Calculated properties

Mn2Ga5 (P4/mbm) | r2SCAN | total magnetic moment per atom: 0.71 μ_B/atom [measured: saturation moment per atom 0.3871 μB (magnetisation measurement)]
PtAu₄Ag₄ (I4/mmm) | r2SCAN+D3(BJ)-ATM | mean atomic volume: 16.9 Å³/atom
ordered ZrIn₀.₅Al₀.₅ (Pmmm) | PBEsol+SOC | near-Fermi-level density of states (DOS, window half-width ≈ 0.2 eV): 0.761 states/eV per atom | ⟨vF⟩: 3.932 10⁵ m/s
ScHfRuCo(110) (P4mm), 4.5 Å film | r2SCAN | near-Fermi-level density of states (DOS, window half-width ≈ 0.2 eV): 0.831 states/eV per atom | DOS spin polarization near EF: -25.32 % | highest spin magnetic moment among all atomic sites: 1.501 μ_B
ScAsTe(010) (Pnma), 7.8 Å film | MS1 | ionisation energy: 4.68 eV
Ti₂TaRu₄Al (R3m) | HSE03 | near-Fermi-level density of states (DOS, window half-width ≈ 0.4 eV): 0.069 states/eV per atom
MnAl (Pm3̄m), Be incorporated on the Mn sublattice, 6.25% Be | PBEsol | near-Fermi-level density of states (DOS, window half-width ≈ 0.4 eV): 0.948 states/eV per atom | DOS spin polarization near EF: -69.17 % | net spin magnetic moment per cell: 27.67 μ_B | highest spin magnetic moment among all atomic sites: 2.099 μ_B
L12 Ni3Fe (Pm-3m), (311) surface, 5.3 Å film | LDA | near-Fermi-level density of states (DOS, window half-width ≈ 0.2 eV): 1.175 states/eV per atom | DOS spin polarization near EF: -68.52 % | highest spin magnetic moment among all atomic sites: 3.104 μ_B
ordered ZnS₀.₅Te₀.₅(112̄0) (R3m), 4.0 Å film | r2SCAN | electron affinity (EA): 2.84 eV
Mg4IrRhSn2 (P-6m2), Ni substituting for Rh, 1 in 4 | HSE06 (remark: doubtful) | substitution energy E_sub: 0.90 eV
Ni₅AlSe₂, neutral Ni antisite on the Al site in a sheet, 32-atom cell | r2SCAN | thickness between the outermost atoms: 6.482 Å | mean outward relaxation of the nearest neighbours around the defect: -0.022 Å | maximum atomic displacement in the host lattice: 0.027 Å
Mg₁₂In₃Bi (P4/mmm), neutral Bi antisite on the Mg site (site 5 of 5), 32-atom cell | r2SCAN (remark: doubtful) | near-Fermi-level density of states (DOS, window half-width ≈ 0.4 eV): 0.353 states/eV per atom
BaPd₂InGe(100) (P4/nmm), 4.5 Å film | r2SCAN+D3(BJ)-ATM | surface energy per unit area: 0.87 J/m^2
ordered Zr₄Mo₀.₅W₀.₅Ge₃ (I4̄2m) | PET-OMat-S (machine-learned potential) | B0: 138 GPa
CdAlInO₄ (Imma) | TPSS (remark: doubtful: it includes the strain energy of another functional's geometry) | enthalpy of formation: -1.97 eV/atom
Nb₃Co₄Ag (C2/m) | PBEsol | mean atomic volume: 13.7 Å³/atom